formula; space group; system; observed; theory; remark; result
CaMnAs; P4/nmm; under 4.5 GPa; -; LDA; -; "density of states within about 0.2 eV of the Fermi level 0.534 states/eV per atom; spin polarisation near the Fermi level -18.54 %; largest spin moment on one atom 1.819 μB"
Y6In3O2; I4/mmm; ε_biax = +0.8% in the (001) plane; -; HSE06; -; volume 25 Å³ per atom
C10H18Br2N4Te2Sn; P-1; -; -; r2SCAN+D3(BJ); -; volume 12 Å³ per atom
TaTi3Si2; Fmm2; -; -; PET-OMat-S (machine-learned potential); -; bulk modulus 157 GPa
Hf2GeSiO8; P2/m; -; -; optB88-vdW; -; calculated smallest direct gap 1.687 eV
Al8Pb; I4/mmm; -; -; HSE06; -; lowest optical phonon at the zone centre (negative if imaginary) 35.18 cm⁻¹
BeCdGe2P4; I-4; -; -; HSE06; -; calculated band gap 1.7 eV
Eu2H3Br; P-3m1; -; -; WC; -; largest spin moment on one atom 6.811 μB
TiMo3Se6Te2; Cm; -; -; r2SCAN+D3(BJ); -; density of states within about 0.4 eV of the Fermi level 0.280 states/eV per atom
Sn6Ge7Pb3; Pm; under 2 GPa; -; PBEsol; -; volume 29 Å³ per atom
Hf2TiMoN2; Amm2; -; -; PET-OMat-S (machine-learned potential); -; lowest optical phonon at the zone centre (negative if imaginary) 38.39 cm⁻¹
ScBiFe2O6; R3; ↑↓↑↓ spin stacking of (0001) planes; -; PBEsol; -; magnetic moment 0.0 μB per atom
Mn3FePt4; P2/m; -; -; PET-OMat-S (machine-learned potential); -; "shear modulus (Hill average) 75.20 GPa; Young's modulus (Hill average) 195.5 GPa; Poisson's ratio (Hill average) 0.300; longitudinal speed of sound in a polycrystal 4.314 km/s; transverse speed of sound in a polycrystal 2.306 km/s; elastic Debye temperature 313.1 K"
CoCu3; I4/mmm; -; -; PBEsol; -; "orbital moment of the most magnetic element 0.104 μB; shear modulus (Hill average) 70.06 GPa; Young's modulus (Hill average) 186.0 GPa; elastic constant C11 232.2 GPa; elastic constant C12 149.7 GPa; elastic constant C13 157.8 GPa"
Nb2IrCo; R-3m; -; -; HSE06; doubtful: the cell isn't fully relaxed; formation energy -0.4 eV per atom
Mg2Sc2S3Te2; P-3m1; on the lattice of Mg2Al2S3Te2; -; HSE06+D3; -; calculated band gap 2.1 eV
LaFeCN; P4/nmm; at 20 GPa; -; r2SCAN; -; volume 11 Å³ per atom
CuAu-ordered CuInS2; P-4m2; -; CuInS2 (I-42d): formation enthalpy = -222 kJ/mol, or -0.574 eV per atom (give or take 0.034, from 902 to 1,110 K, by Knudsen-cell mass spectrometry); PET-OMat-S (machine-learned potential); -; formation energy -0.5 eV per atom
Zr4WN4; I4/m; -; -; r2SCAN; -; density of states within about 0.2 eV of the Fermi level 0.190 states/eV per atom
Ag2TaPO6; C2/m; -; -; r2SCAN; -; formation energy -2.0 eV per atom
C14N2H6SeS; P1; under 6 GPa; -; ωB97X; -; calculated smallest direct gap 6.484 eV
FePdS2; P-6m2; under 4 GPa; -; HSE06; -; "density of states within about 0.2 eV of the Fermi level 0.307 states/eV per atom; spin polarisation near the Fermi level 59.56 %; largest spin moment on one atom 2.974 μB"
WSn3S4Se4; R3m; -; -; r2SCAN; -; density of states within about 0.4 eV of the Fermi level 0.395 states/eV per atom
VMo2; P-3m1; -; -; GW (G₀W₀@PBEsol); -; calculated band gap 0.0 eV